Crystal  Space group  Case  Theory  Remark  Result  expt.
Ga3P2As  P3m1, no. 156  P = 6 GPa  PET-MAD-S 1.6 (machine-learned potential)  -  atomic volume 19.6 Å^3/atom  -
NaCrO2  C2/m, no. 12  -1.5% isotropic strain within the (001) plane  mBJ  doubtful  average electron effective mass 2.00 m_0  -
Ni3Cu  I4/mmm, no. 139  uniaxial ε_[110] = +3%, ε⊥ = 0  DFT (PBE)  -  density of states N(E) averaged over approximately EF ± 0.2 eV 1.269 states/eV per atom; average Fermi velocity 2.067 10⁵ m/s; DOS spin polarization near EF -68.97 %; maximum atom-resolved spin moment 0.575 μ_B; strain energy Es 8.522 meV/atom; axial stress under uniaxial loading (tensile positive) 7.878 GPa  -
ZnSiN2  P-6m2, no. 187  P = 6 GPa  PBE+D3(BJ)  -  density of states N(E) averaged over approximately EF ± 0.2 eV 0.259 states/eV per atom; average Fermi velocity 5.308 10⁵ m/s  -
HfWN  Cm  on the lattice of TiWN  DFT (LDA)  -  density of states N(E) averaged over approximately EF ± 0.2 eV 0.276 states/eV per atom  -
NbW2Al  Fm-3m, no. 225  -  DFT (PBE)  -  mass density 12.45 g cm⁻³; ⟨dNN⟩ 2.764 Å; lattice parameter along the a axis 6.383 Å; average W-site bond length (8 nearest neighbors) 2.764 Å  -
orthorhombic LaTaO4  -  +3% isotropic strain within the (001) plane  DFT (PBE)  -  lattice parameter along the a axis 4.091 Å; lattice parameter b 15.44 Å; c lattice constant 5.539 Å; mass density 7.285 g cm⁻³; ⟨dNN⟩ 2.054 Å; shortest O–neighbor distance in the first coordination shell 1.924 Å  LaTaO4 (Cmc21): a = 3.931, b = 14.793, c = 5.618 Å (diffraction, on the paper's own axes)
CSiO4  I-4, no. 82  -  DFT (r2SCAN)  -  calculated band gap Eg 7.57 eV  -
CuInSSe  R3m  -  DFT (PBE)  -  lattice parameter along the a axis 4.023 Å; c lattice constant 20.12 Å; mass density 5.113 g cm⁻³; ⟨dNN⟩ 2.445 Å; shortest Se–neighbor distance in the first coordination shell 2.663 Å; distance from selenium to the furthest atom in its first coordination sphere 2.674 Å  -
Ni4As3Bi  Pmm2, no. 25  uniaxial strain ∥ [100]: -0.5%  DFT (PBE)  -  distance from arsenic to the furthest atom in its first coordination sphere 2.770 Å; mean ε_trans 0.202 %  -
wurtzite GaAs  P6_3mc, no. 186  P = 2 GPa  LAK  -  atomic volume 23.3 Å^3/atom  GaAs (F-43m) at ambient pressure: volume 22.59 Å³/atom (diffraction)
sulvanite-type Cu3TaSe4  P-43m, no. 215  -  r²SCAN+D3(BJ)  -  reciprocal of the direction-averaged inverse hole effective mass 0.623 m_0  -
CeLaRu4  F-43m, no. 216  P = 4 GPa  MACE-MPA-0 (machine-learned potential)  -  atomic volume 18.0 Å^3/atom  -
half-Heusler YNiBi  F-43m  +3% biaxial strain in the (001) plane, other dimensions held  hybrid DFT (HSE06)  -  calculated minimum direct band gap 0.839 eV  -
HfZrS4  P-3m1  at 4 GPa  PBE+D3(BJ)  doubtful  average high-frequency dielectric constant 11.27  -
Ba2NbSnO6  I4/m, no. 87  -  MACE-MPA-0 (machine-learned potential)  -  C44 67.49 GPa; ν_VRH 0.174; aggregate compressional wave velocity VP 5.248 km/s; S-wave velocity of the polycrystalline material 3.296 km/s; ΘD (elastic) 439.6 K  -